Simulation summary

HfSnS₃Se in Cm, biaxially strained by -2% in the (001) plane
functional: rev-vdW-DF2
V/N: 23 Å3/atom

GaAl₂P₃ in I4̄m2
functional: PET-OMAD-S (machine-learned potential)
V/N: 20 Å3/atom

Co₃PtSiGe in Pm
functional: GGA-PBE
V/N: 12 Å3/atom

Al₆P₅As in Pmm2
functional: GGA-PBE
V/N: 21 Å3/atom

La₃Al₃N₂O₆ in Cm, ε_[010] = +3%, uniaxial
functional: MACE-MPA-0 (machine-learned potential)
V/N: 16 Å3/atom

wurtzite SiGe in P6₃mc
functional: GFN1-xTB (tight binding)
V/N: 23 Å3/atom

zincblende cadmium telluride in F4̄3m
functional: GGA-PBEsol
V/N: 34 Å3/atom
lab value: volume = 34.01 Å³/atom (diffraction)

Ta3CS2 in Amm2
functional: r²SCAN
V/N: 16 Å3/atom